DFT results

| crystal | space group | case | theory | remark | result | measured |
|---|---|---|---|---|---|---|
| Mn3Ge | Pm-3m | spins 120° order | DFT (PBEsol) | - | a-axis length 3.643 Å; mass per unit volume 8.158 g/cm3; avg. NN distance rNN 2.576 Å | - |
| Pd7Al | I4/mmm | - | GFN1-xTB (tight binding) | - | C44 40.17 GPa; Voigt-Reuss-Hill Poisson ratio ν_VRH 0.418 | - |
| rhombohedral Sb₂Se₂Te | R3̄m | at 2 gigapascals | HSE06+D3 | - | average volume per atom 27 A^3/atom | Sb2Se2Te (R3m) at ambient pressure: volume 28.79 Å³/atom (diffraction) |
| orthorhombic Ni₃Fe₈Mn | Pmmm | - | hybrid DFT (HSE06) | - | average volume per atom 12 A^3/atom | - |
| rhombohedral SnZn₂GeS₆ | R3 | - | HSE12s | - | computed minimum vertical band gap 2.208 eV | - |
| tetragonal NbTiSi₂As₂ | P4mm | - | HSEsol | without LO-TO splitting | highest Γ-point phonon frequency 440 1/cm | - |
| Sn4SiCGe4 | P1 | - | DFT (r2SCAN) | - | a-axis length 5.785 Å; b lattice parameter 6.989 Å; c-axis length 7.065 Å; mass per unit volume 5.594 g/cm3; avg. NN distance rNN 2.307 Å; shortest Ge nearest-neighbour distance 2.415 Å | - |
| orthorhombic GaInSTe | Ima2 | at 1.5 gigapascals | hybrid DFT (HSE06) | - | computed energy gap 0.7 eV | - |
| trigonal Ta₂CSeTe | P3m1 | - | HSE06+D3(BJ) | doubtful: it includes the strain energy of another functional's geometry | ΔHf -0.8 eV per atom | - |
| tetragonal Fe₄Co₄Mn | I4/mmm | - | MACE-MPA-0 (machine-learned potential) | - | modulus of rigidity (Hill average) 51.59 GPa; isotropic Young's modulus in the Voigt–Reuss–Hill (VRH) scheme 136.1 GPa; C11 256.8 GPa; C12 18.48 GPa; C13 95.66 GPa; C33 198.3 GPa | - |
| tetragonal MoRb₂OCl₅ | I4mm | +2% (110) biaxial strain | OFR2 | doubtful | average electron effective mass 2.04 mₑ | - |
| Ba2Li6In | P-3m1 | +1.5% uniaxial strain along [0001] | DFT (r2SCAN) | - | a-axis length 6.428 Å; c-axis length 7.424 Å; mass per unit volume 2.695 g/cm3; largest Li–ligand distance in the first coordination shell 3.949 Å | - |
| tetragonal SiGe₄C₃ | I4̄2m | +3% (100) biaxial strain | vdW-DF | - | strain-induced change in total energy 19.78 meV per atom; average in-plane stress (tensile positive) 6.338 GPa | - |
| tetragonal Al₄GaN₅ | I4/m | uniaxial [100] strain of -1.5% | hybrid DFT (HSE06) | - | computed energy gap 4.8 eV | - |
| HfSnSe2Te2 | Pm | -2% biaxial strain in the (001) plane | SCAN | - | density of states within about 0.4 eV of the Fermi energy 0.254 states/eV per atom | - |
| cubic Zn₇Ru | Fm3̄m | uniaxial [001] strain of +2% | PET-MAD-S 1.6 (machine-learned potential) | - | average volume per atom 14 A^3/atom | - |
| rhombohedral Ni₅Pt₃ | R3̄m | at 2.5 gigapascals | DFT (PBEsol) | - | a-axis length 2.634 Å; c-axis length 49.35 Å; mass per unit volume 14.77 g/cm3; avg. NN distance rNN 2.506 Å; mean Pt-site bond distance (CN = 12) 2.621 Å | - |
| monoclinic GdCsSeS | P2/m | - | hybrid DFT (HSE06) | - | modulus of rigidity (Hill average) 23.42 GPa; isotropic Young's modulus in the Voigt–Reuss–Hill (VRH) scheme 58.42 GPa; maximum site-projected spin moment 7.027 μ_B; Voigt-Reuss-Hill Poisson ratio ν_VRH 0.247; longitudinal sound velocity vl (polycrystalline) 3.643 km s⁻¹; isotropic aggregate VS 2.111 km s⁻¹ | - |
| trigonal Ti₃SeTe₅ | P3m1 | constrained to the Zr₃SeTe₅ lattice | rev-vdW-DF2 | - | density of states within about 0.2 eV of the Fermi energy 0.595 states/eV per atom | - |
| rhombohedral ZnHg₂BeTe₄ | R3m | - | hybrid DFT (HSE06) | - | ΔHf -0.3 eV per atom | - |
| NaLiRu2O6 | C2 | - | DFT (LDA) | - | density of states within about 0.2 eV of the Fermi energy 0.404 states/eV per atom | - |
| monoclinic PdSiS₂Se | C2/m | - | rev-vdW-DF2 | - | a-axis length 14.19 Å; b lattice parameter 3.454 Å; c-axis length 9.287 Å; mass per unit volume 4.247 g/cm3; avg. NN distance rNN 2.226 Å; conventional unit-cell parameter β 107.5 degrees | - |
| monoclinic Zn₃Cd₃TeS₃Se₂ | Cm | - | DFT (PBEsol) | - | average volume per atom 24 A^3/atom | - |
| tetragonal SnSr₄S₅ | I4/m | - | PET-MAD-S 1.6 (machine-learned potential) | - | lowest zone-center optical phonon frequency (negative if imaginary) -134.9 1/cm | - |